Compound, Symmetry, expt., Functional, Mean atomic volume [Å3/atom]
Sc2Rh4ZnAgB, I4mm, -, HISS, 14.4
Heusler Fe2MnSi, -, volume 10.92 Å³/atom (diffraction), DFT (r2SCAN), 10.7
GeSb2Se4, Cm, -, rev-vdW-DF2, 26.0
YNbN2O, Pmc21, -, hybrid DFT (HSE06), 12.9
HfS2SeTaTe, Pm, -, rVV10, 24.2
Os3Pd4, C2/m, -, DFT-PBEsol, 14.2
GeNb3Si2Ti3, P-62m, -, hybrid DFT (HSE06), 15.9
MgNiO3, R-3, -, r2SCAN+rVV10, 9.2
AgCdPS4, C2, -, hybrid DFT (HSE06), 24.8
Ba3In2Pd7, C2/m, -, PET-MAD-S 1.6 (machine-learned potential), 21.9
CuPt, Pm-3m, -, DFT-PBEsol, 13.2
B2CoFe, Amm2, -, DFT-PBEsol, 7.6